Simulation summary

Crystal & Space group & Case & Method & Remark & Result & observed \\
\hline
ordered Hf0.5Ti0.5N & P-6m2 & - & GGA-PBEsol & - & density of states within about 0.2 eV of the Fermi level 0.267 states/eV per atom; mean Fermi velocity 4.250 10⁵ m/s; shear modulus (Hill average) 159.7 GPa; Young's modulus (Hill average) 402.7 GPa; elastic constant C11 543.5 GPa; elastic constant C12 155.7 GPa & - \\
ordered Si2.5Ge0.5C2 & I-4m2 & - & GGA-PBEsol & - & density of states within about 0.4 eV of the Fermi level 0.148 states/eV per atom & - \\
Cu2SSe & P3m1 & - & GGA-PBEsol & - & density of states within about 0.4 eV of the Fermi level 0.342 states/eV per atom & - \\
ordered Ge0.75Si0.25 & R3m & Al-on-Ge substitution (next to 4 Ge), 1-in-48 replacement & r²SCAN & - & substitution energy 0.26 eV & - \\
B3PAsSb & P3m1 & (11-20) surface, 3.4 Å film & DFT-LDA & - & mean distance to the nearest neighbour 1.944 Å; distance between the film's outermost nuclei 2.482 Å; shortest distance between two atoms 1.822 Å & - \\
TiMo3S8 & P-6m2 & neutral S self-interstitial, supercell size: 36 atoms & PBE+D3(BJ) & - & density of states within about 0.4 eV of the Fermi level 0.168 states/eV per atom & - \\
Bi2Te3 & R-3m & 2D sheet, 2 monolayers & PBE+D3(BJ) & - & ionization potential 4.98 eV & Bi2Te3 (R-3m): ionisation energy 5.3 eV (photoemission threshold) \\
InGaSb2 & P3m1 & (11-20) surface, 4.5 Å film & GGA-PBEsol & - & ionization potential 5.09 eV & - \\
Ni3Fe & I4/mmm & Pt-on-Fe substitution, 1-in-8 replacement & GGA-PBE & - & substitution energy 0.04 eV & - \\
GeTiO3 & - & 2D sheet & GGA-PBEsol & - & electron affinity 3.98 eV & - \\
4H-NbSe2 & - & 2D sheet, 2 monolayers & r²SCAN & - & work function 5.73 eV & NbSe2 (P63/mmc): work function 5.9 eV \\
Nb2Se3 & P-1 & neutral Se interstitial, 30-atom cell, Se-rich & PET-OMAD-S (machine-learned potential) & - & formation energy 2.86 eV & - \\
Si3Ge9N16 & P1 & - & PET-OMat-S (machine-learned potential) & doubtful: the cell isn't fully relaxed & bulk modulus 174 GPa & - \\
TiNiSi4 & R-3m & Pd-on-Ni substitution, 1-in-4 replacement & GGA-PBEsol & - & lattice constant a 3.662 Å; lattice constant c 22.95 Å; mean distance from the doped site to its 8 nearest neighbours 2.438 Å; change in volume per atom 2.456 % & - \\
Al3In2GaSe6 & - & 2D sheet & GGA-PBEsol & - & energy of mixing from In5GaSe6 and Al5GaSe6 as such sheets -10.87 meV/atom & - \\
ordered Ti0.5Zr0.5C & P4/mmm & (110) face, 20.5 Å thick film & GGA-PBE & - & density of states within about 0.2 eV of the Fermi level 0.142 states/eV per atom & - \\
Zr4C3N & Pm-3m & - & GGA-PBEsol & - & shear modulus (Hill average) 183.5 GPa; Young's modulus (Hill average) 440.9 GPa; energy of mixing from ZrN and ZrC in the Fm-3m structure -37.13 meV/atom; Poisson's ratio (Hill average) 0.202; longitudinal speed of sound in a polycrystal 8.438 km/s; transverse speed of sound in a polycrystal 5.159 km/s & - \\
ordered Ga0.8Al0.2P & Imm2 & (100) face, 7.8 Å thick film & r²SCAN & - & computed band gap 1.59 eV & - \\
SnGe3 & P63mc & neutral Ge vacancy (next to 3 Ge and 1 Sn), 32-atom cell & GGA-PBE & - & mean outward shift of the defect site's first shell of neighbours -0.080 Å; largest shift of a host atom 0.700 Å & - \\
AgCuIn4 & I422 & (100) surface, 6.9 Å film & GGA-PBE & - & mean distance to the nearest neighbour 2.794 Å; distance between the film's outermost nuclei 5.643 Å; shortest distance between two atoms 2.735 Å & - \\
Ta2Si3C5 & R3m & - & PET-OMAD-S (machine-learned potential) & - & shear modulus (Hill average) 94.61 GPa; Young's modulus (Hill average) 246.0 GPa; elastic constant C11 372.6 GPa; elastic constant C12 101.5 GPa; elastic constant C13 123.5 GPa; elastic constant C33 407.9 GPa & - \\
BaSrTiSnO6 & I-4 & - & GGA-PBEsol & - & static dielectric constant 43.4 & - \\
CaN2 & I4/mmm & C substituting for N, 1 in 16 & GGA-PBE & - & density of states within about 0.4 eV of the Fermi level 0.455 states/eV per atom & - \\
InAlSbAs & P3m1 & (11-20) face, 19.7 Å thick film & GGA-PBE & - & ionization potential 4.79 eV & - \\
NbSiC2 & R3m & Ga-on-Si substitution, 1-in-7 replacement & GGA-PBE & - & density of states within about 0.4 eV of the Fermi level 0.373 states/eV per atom & - \\
ordered CdS0.5Se0.5 & P3m1 & (11-20) face, 6.3 Å thick film & GGA-PBEsol & - & electron affinity 4.07 eV & - \\
zinc-blende Si0.5Ge0.5 & - & - & GGA-PBEsol & - & computed band gap 0.57 eV & Si0.5Ge0.5 (alloy, amorphous): optical gap 1.43 eV (film, hydrogenated a-Si,Ge:H, about 50 at.% Ge, magnetron sputtered, Tauc plot) \\
3R-MoS2 & - & 2D sheet, 4 monolayers & PBE+D3(BJ) & doubtful & electron affinity 4.41 eV & MoS2 (P63/mmc): electron affinity 4 eV \\
AuCuSnBi & P3m1 & In-on-Sn substitution, 1-in-9 replacement & MACE-MPA-0 (machine-learned potential) & - & substitution energy -0.04 eV & - \\
CoAl7 & C2/m & - & GGA-PBEsol & without LO-TO splitting & highest zone-center phonon frequency 417 cm⁻¹ & - \\
PtPdAuIn & Pmm2 & (110) face, 4.8 Å thick film & GGA-PBE & - & density of states within about 0.2 eV of the Fermi level 0.368 states/eV per atom & - \\
LaIrGe3 & I4mm & (100) face, 8.8 Å thick film & optB88-vdW & doubtful & density of states within about 0.2 eV of the Fermi level 0.456 states/eV per atom & - \\